Computed values

With the study of adsorption in HSE06 (starting from r2SCAN's structures), we obtain for a (311)-oriented HfMo2 surface (#227) an Ead of H using HSE06 of -1.12 eV.
Calculations on Ga4As3P (#215) with DD-RSH-CAM with spin-orbit coupling yield a computed energy by which the lowest direct gap exceeds the band gap with the DD-RSH-CAM functional of 0.00 eV.
With r2SCAN, we obtain for MgVO3 (#63) an enthalpy of formation of -2.8 eV/atom.
With r2SCANh, we obtain for Ag16BiGa7Al8S32 (I-4) a computed bandgap of 2.3 eV.
As measured, Ba3Ho4O9 (R3) has a volume of 16.86 Å³/atom (diffraction). Calculations on Ba3Ho4O9 (R32) with r2SCAN+rVV10 yield a volume of 17 Å³/atom.
With r2SCAN+U, we obtain for Ba3YbTi4(PO4)8 (#5) (no spin) an enthalpy of formation of -3.0 eV/atom.
Calculations on a (401)-oriented alpha-PdBi2 surface with r2SCAN yield a work function Φ of 4.1 eV.
Calculations on a (001)-oriented TaPd6Ag surface (#123) with r2SCAN yield a surface formation energy of 1.4 J/m².
With r2SCAN, we obtain for an isolated In impurity in CuSi (#71) a ΔH_sol(In) of 0.54 eV, a dissolution energy of indium at saturation of 0.61 eV and a ΔV per In atom of 10.1 Å3.
Experiment gives CaGa2P2 (P63/mmc) a density of 3.853 g/cm³ (hexagonal, single crystal, 200 K, X-ray density). Calculations on CaGa2P2 (#194) with r2SCAN yield a crystal density of 3.83 g/cm³, an energy above the convex hull of competing phases of -35 meV per atom and an E_coh of 3.72 eV/atom.
Calculations on a (110)-oriented NbMo2O6 surface (#102) with r2SCAN+U yield an adsorption energy E_ads of NH3 on a surface metal or metalloid cation of -1.60 eV.
Calculations on a Ge_Mg center in alpha-Mg2GeO4 with the study of a defect in HSE06 (with r2SCAN's lattice and size correction) yield a HSE06 donor charge transition level below the conduction band minimum of 1.88 eV and a deepest defect transition level measured from the nearer of the VBM and CBM (HSE06) of 1.88 eV.